## Au2SnGeAs2 (#1)
B1WC results
remark: doubtful: it includes the strain energy of another functional's geometry
energy of mixing from AuSnAs and AuGeAs in the C2 structure: 11.56 meV/atom

## Rb2SBr6 (#225)
PET-OMat-S (machine-learned potential) results
lowest optical phonon at the zone centre (negative if imaginary): 16.27 cm⁻¹

## K4ZnBiSb (#160)
SCAN0 results
remark: doubtful: it includes the strain energy of another functional's geometry
energy of mixing from K4ZnSb2 and K4ZnBi2 in the R-3m structure: 0.703 meV/atom

## Rb3SeO4H (#215)
revM06 results
calculated smallest direct gap: 6.253 eV

## rhombohedral lanthanum iron oxide, under biaxial strain of +2.4% in the (0001) plane, other dimensions fixed
r2SCAN+rVV10 results
remark: doubtful: the gap is so narrow that the bands may be crossed or inverted
calculated band gap: 0.07 eV

## Al3BN2As2 (Cm)
r2SCAN results
remark: without LO-TO splitting
highest zone-center phonon frequency: 773 cm⁻¹

## HfZrCS (#187)
LDA results
density of states within about 0.2 eV of the Fermi level: 0.186 states/eV per atom

## Ti2CuAg3 (#187), +1.5% (11-20) biaxial strain
HSE03 results
volume: 16.5 Å³ per atom

## Rb2SeCl6 (#225)
PBEsol results
formation energy: -1.23 eV per atom

## copper(I) dicyanamide (#63), -1% (010) biaxial strain
HSE06+D3 results
lattice constant a: 3.541 Å
lattice constant b: 6.356 Å
lattice constant c: 15.47 Å
density: 2.471 g/cm³
mean distance to the nearest neighbour: 1.290 Å
shortest distance from Cu to its first shell of neighbours: 1.808 Å
measured: CuC2N3 (Cmcm): a = 3.563, b = 6.111, c = 15.259 Å (293 K, powder X-ray diffraction, on the paper's own axes)

## two-layer pseudowollastonite (monocalcium silicate), uniaxially strained by +1.2% along [001]
PBEsol results
remark: without LO-TO splitting
highest zone-center phonon frequency: 1138 cm⁻¹

## MgScCu3Ag (#160)
r2SCAN results
lattice constant a: 5.014 Å
lattice constant c: 12.82 Å
density: 6.564 g/cm³
mean distance to the nearest neighbour: 2.661 Å